| compound | space group | system | method | remark | result | lab value |
|---|---|---|---|---|---|---|
| ordered Pb2CdSe1.5S0.5Te | #8 | - | PBEsol | - | bulk modulus B 56 GPa | - |
| ZrGaTl2 | #139 | - | LDA+SOC | - | electronic DOS in a window of about ±0.2 eV centered on the Fermi energy 0.348 states/eV per atom; average Fermi velocity 6.612 10⁵ m/s | - |
| Y3C | Immm | - | PBEsol | - | minimum optical phonon frequency ω_min at the Γ point (imaginary modes negative) 107.7 cm-1 | - |
| TiAsH | #216 | - | HSE12 | - | minimum optical phonon frequency ω_min at the Γ point (imaginary modes negative) -505.6 cm-1 | - |
| NbNiCuAl | #216 | in the ZrNiCuAl lattice | SCAN | - | magnetic moment per atom 0.00 μ_B/atom | - |
| Ca6Se5 | #12 | - | r2SCAN | - | formation energy from the elements -2.07 eV atom⁻¹ | - |
| ordered K0.5Li0.5CuBr2 | #23 | uniaxially strained by +0.5% along [010] | r2SCAN | - | theoretical band gap 2.33 eV | - |
| ZrPtGa2 | #63 | - | r2SCAN | - | length of lattice vector a 4.244 angstrom; unit-cell edge length b 9.875 angstrom; lattice parameter c 6.413 angstrom; ρ 10.52 g cm⁻³; nearest-neighbor distance averaged over all atoms 2.612 angstrom; mean bond length at the Zr site for 17-fold coordination 3.153 angstrom | - |
| ZrSnO4 | #119 | - | LDA | - | volume per atom 13.8 Å^3/atom | - |
| zincblende ZnS | - | uniaxially strained by +3% along [110] | Stillinger-Weber (force field) | - | volume per atom 19.9 Å^3/atom | unstrained ZnS (F-43m): volume 20.51 Å³/atom (diffraction) |
| Ba2AuSb | #38 | - | PET-OMat-S (machine-learned potential) | - | bulk modulus B 27 GPa | - |
| CaAu2O4 | I41/a | - | PET-OMat-S (machine-learned potential) | - | lattice thermal conductivity (κxx + κyy + κzz)/3 at 300 K 7.817 W/m·K; 300 K lattice thermal conductivity (LTC) transverse to the c axis 7.861 W/m·K; c-axis phonon thermal conductivity κph at T = 300 K 7.730 W/m·K; lattice thermal conductivity (κxx + κyy + κzz)/3 at 300 K with one isotope per element 7.840 W/m·K | - |
| CsPSSe2 | Immm | +1.6% uniaxial strain along [100] | PBEsol+D3(BJ) | doubtful: it relaxed to a cell whose proportions differ from the given one's by over 8% | theoretical Eg^dir 0.947 eV | - |
| Pd3Ag | Pm-3m | -0.75% biaxial strain in the (001) plane | HSE06 | without LO-TO splitting | highest optical phonon frequency at Γ 211 cm-1 | - |
| La6MoS12 | #148 | - | PBEsol | - | formation energy from the elements -1.76 eV atom⁻¹ | - |
| Ca2PdSe | #166 | - | MACE-MPA-0 (machine-learned potential) | without LO-TO splitting | highest optical phonon frequency at Γ 217 cm-1 | - |
| MgScTi | I4mm | - | PET-MAD-S 1.6 (machine-learned potential) | - | arithmetic mean of the Voigt and Reuss shear moduli 29.32 GPa; isotropic Young's modulus in the Voigt–Reuss–Hill (VRH) scheme 75.10 GPa; elastic stiffness constant C11 111.4 GPa; elastic stiffness constant C12 10.36 GPa; elastic stiffness constant C13 48.50 GPa; elastic stiffness constant C33 76.41 GPa | - |
| SrLaGa4 | #119 | in the SrLaSi4 lattice | r2SCAN | - | product of resistivity and electron mean free path along the c direction 11.54 10⁻¹⁶ Ω m² | - |
| BaPdInSi2 | #107 | - | SG4 | - | formation energy from the elements -0.51 eV atom⁻¹ | - |
| BaSrZnMoO6 | #216 | - | TM | doubtful | hole conductivity effective mass (directional harmonic mean) 0.741 m₀ | - |
| Ga2Al2PAs3 | Fmm2 | -0.75% biaxial strain in the (001) plane | r2SCAN | without LO-TO splitting | highest optical phonon frequency at Γ 420 cm-1 | - |
| ordered Mg0.4Cd0.2Zn0.4Se | #44 | - | r2SCAN | - | CBM effective mass 0.16 m₀ | - |
| 1T-VS2 | #164 | [11-20]–[0001] shear strain: +3.38% | r2SCAN+D3(BJ) | - | minimum optical phonon frequency ω_min at the Γ point (imaginary modes negative) 136.8 cm-1 | - |
| MoV2S6 | #148 | - | optB88-vdW | - | electronic DOS in a window of about ±0.2 eV centered on the Fermi energy 0.628 states/eV per atom | - |
| RbNaS | P4/nmm | -0.5% uniaxial strain along [001] | PET-MAD-S 1.6 (machine-learned potential) | - | E(ε) − E(0) 0.052 meV per atom; uniaxial stress (+ tensile, − compressive) -0.122 GPa | - |
| PbGe3 | #166 | - | HSE06 | - | theoretical band gap 0.00 eV | - |
| GaAlB3N5 | #160 | at 20 gigapascals | PBEsol | - | volume per atom 7.3 Å^3/atom | - |
| TiNb5C3 | #146 | - | PBEsol | - | minimum optical phonon frequency ω_min at the Γ point (imaginary modes negative) 158.7 cm-1 | - |
| HfSe3 | P21/m | +1.5% uniaxial strain along [010], other dimensions held | HISS | - | theoretical band gap 1.39 eV | unstrained HfSe3 (ZrSe3 type, P21/m): optical gap 1.02 eV (diffuse reflectance spectroscopy) |
| Y3Ru2Au | #123 | - | r2SCAN | - | length of lattice vector a 3.449 angstrom; lattice parameter c 10.44 angstrom; ρ 8.906 g cm⁻³; nearest-neighbor distance averaged over all atoms 2.954 angstrom; mean bond length at the Au site for 14-fold coordination 3.250 angstrom | - |
| ZnInAlS4 | #82 | -1.5% (100) biaxial strain | r2SCAN | - | volume per atom 22.4 Å^3/atom | - |
| Pt2Fe7 | #162 | - | EAM (force field) | without LO-TO splitting | highest optical phonon frequency at Γ 261 cm-1 | - |